Simulation summary

When Ge₇Si₅ in Cm (shear strain of +1.5% between the [001] and [010] directions) is calculated with PBEsol, the average nearest-neighbor distance ⟨d_NN⟩ is 2.390 angstrom, the minimum first-shell distance around Ge is 2.395 angstrom and the d_max from Ge to its first coordination shell is 2.466 angstrom.
When TaV₂ReS₈ in P2/m (lattice fixed to that of TaW₂ReS₈) is calculated with r2SCAN+D3(BJ), the calculated energy gap is 0.00 eV.
We ran r²SCAN on Ag₁₂Sn₃Sb in Pmm2 and found that its ρ_calc is 9.695 g/cm3, its average nearest-neighbor distance ⟨d_NN⟩ is 2.949 angstrom, its a-axis length is 6.050 angstrom, its unit-cell parameter b is 9.617 angstrom, its unit cell dimension c is 5.217 angstrom and its average distance from the Ag site to its 12 nearest neighbors is 2.992 angstrom.
When In₄AlP₅ in Cm (uniaxial strain ∥ [010]: -2.25%) is calculated with PBEsol, the effective mass of electrons is 0.08 m_0.
When HgZnSSe in R3m (under biaxial strain of +1% in the (0001) plane) is calculated with PBE (remark: without LO-TO splitting), the ω_max(Γ) is 252 cm-1.
We ran GFN1-xTB (tight binding) on wurtzite gallium(III) phosphide in P6₃mc and found that its cell volume per atom is 22.5 Å^3/atom. When GaP (F-43m) is measured, the volume is 20.24 Å³/atom (diffraction).
We ran PBE on Nd₃Y₅Fe₂Zn₂ in F-43m and found that its formation enthalpy is -0.08 eV per atom.
When B₂AsSb in P-4m2 is calculated with PBE+D3(BJ) (remark: without LO-TO splitting), the ω_max(Γ) is 675 cm-1.
We ran r²SCAN on CsSb4F13 in I-4 and found that its effective mass of electrons is 1.89 m_0.
When TiTaWMo in Cmm2 is calculated with PBE, the cell volume per atom is 16.5 Å^3/atom.
We ran PBE on LiPd₂Zn in Fm-3m and found that its ρ_calc is 8.579 g/cm3, its average nearest-neighbor distance ⟨d_NN⟩ is 2.617 angstrom, its a-axis length is 6.044 angstrom and its average distance from the Zn site to its 8 nearest neighbors is 2.617 angstrom.
When SnGeC₆ in P-42m is calculated with PBE, the formation enthalpy is 1.20 eV per atom.
When Ni₄SiGe₃ in Pm is calculated with PBEsol, the formation enthalpy is -0.42 eV per atom.
When ZrWB₄ in P-6m2 (lattice fixed to that of NbWB₄) is calculated with SCAN, the calculated energy gap is 0.00 eV.
When rock-salt SnSb in Fm-3m is calculated with PBE, the D(E) averaged from about 0.2 eV below to about 0.2 eV above E_F is 0.481 states/eV per atom and the mean Fermi speed is 12.75 10⁵ m/s.
When an isolated sheet of InSbS₃ is calculated with MACE-MPA-0 (machine-learned potential) (remark: without LO-TO splitting), the ω_max(Γ) is 329 cm-1.